DFT results

With r²SCAN+rVV10, we obtain for BH$_{9}$N$_{3}$P (P2$_{1}$/c) an elastic constant (C11) of 20.8 GPa, an elastic constant (C12) of 2.4 GPa, an elastic constant (C13) of 6.2 GPa, an elastic constant (C22) of 30.2 GPa, an elastic constant (C23) of 3.7 GPa and an elastic constant (C33) of 28.7 GPa. Calculations on Cs$_{2}$Li$_{2}$S$_{4}$U (C2/m) with r²SCAN+rVV10 yield a net magnetic moment of 0.22 μB per atom. With r²SCAN+rVV10, we obtain for Au$_{3}$Cl$_{4}$Cs$_{8}$F (R$\bar{3}$m) a formation energy of -1.56 eV per atom. With DFT-HSE06, we obtain for HfMoO$_{6}$Sn (P4$_{2}$nm) a theoretical band gap of 1.86 eV. Calculations on GdHfN$_{2}$ (R$\bar{3}$m) with DFT-r2SCAN yield an electrons per atom (filled shells, Gd 5d) of 1.7, a band centre from the Fermi level (filled shells, Gd 5d) of -3.75 eV, an electrons per atom (filled shells, Gd 4f) of 7.1, a band centre from the Fermi level (filled shells, Gd 4f) of -4.96 eV, an electrons per atom (filled shells, Hf 5d) of 2.1 and a band centre from the Fermi level (filled shells, Hf 5d) of -4.46 eV. Calculations on Sc8C3S4F (R-3m) with DFT-r2SCAN yield a permittivity at 633 nm (ε1) of 6.7 and a permittivity at 633 nm (ε2) of 3.7. Calculations on Au$_{11}$LaSn (C2/m) with DFT-r2SCAN yield a colour CIELAB (L*) of 84, a colour CIELAB (a*) of 1, a colour CIELAB (b*) of 11 and a colour CIELAB (C*) of 11. With DFT-r2SCAN, we obtain for FeNi$_{4}$S$_{4}$ (I$\bar{4}$2m) a mean Bader charge (Ni) of 0.52 e, a mean Bader charge (Fe) of 0.84 e and a mean Bader charge (S) of -0.73 e. With DFT-r2SCAN, we obtain for Ni$_{3}$PdPt$_{12}$ (P4/mmm) a states at the Fermi level of 1.29 per eV per atom. Calculations on C$_{20}$H$_{18}$N$_{8}$NiS$_{4}$ (P$\bar{1}$) with r²SCAN+rVV10 yield an electron mass (at 3° from c) of 2.1 m_e and an electron mass (at 19° from b) of 30 m_e. With r²SCAN+rVV10, we obtain for PtTe$_{2}$ (R$\bar{3}$m) a plasma frequency of 2.69 eV, a rms Fermi velocity of 5.64 ×10⁵ m/s, a resistivity times mean free path of 39.1 ×10⁻¹⁶ Ω m², a lowest plasma frequency of 2.64 eV, a highest plasma frequency of 2.72 eV and a resistivity times mean free path along best axis of 37.8 ×10⁻¹⁶ Ω m². Measurements on PtTe2 (P-3m1) find a plasma energy of 3.43 eV (in the basal plane, 10 K, Drude-Lorentz fit to infrared conductivity). With DFT-r2SCAN, we obtain for AlCFe$_{2}$Mn (C2/m) an electrons per atom (filled shells, C 2p) of 3.6 and a band centre from the Fermi level (filled shells, C 2p) of -5.26 eV. Calculations on Ba$_{4}$MgO$_{12}$Pu$_{3}$ (C2/m) with DFT-r2SCAN yield an electron density of states mass of 29 m_e, an effective density of conduction states at 300 K of 3.9e+21 per cm³, a distance to the next conduction band of its spin of 0.00 eV, a hole density of states mass of 23 m_e, an effective density of valence states at 300 K of 2.7e+21 per cm³ and a distance to the next valence band of its spin of 0.01 eV. With DFT-r2SCAN, we obtain for Hf2TiNi4As4 (Pm) a resistivity times mean free path along worst axis of 263 ×10⁻¹⁶ Ω m². Calculations on Y4Sb3S (Cmmm) with r²SCAN+rVV10 yield a nearest neighbours (Y–S) of 2.94 Å and a nearest neighbours (Y–Sb) of 3.02 Å. Calculations on AlBa$_{2}$Pt$_{6}$Si (R$\bar{3}$m) with DFT-r2SCAN yield an absorption of a small sphere in water (400 to 700 nm) of 15 μm²/μm³ and an absorption of a small sphere in water (700 to 1350 nm) of 5.4 μm²/μm³.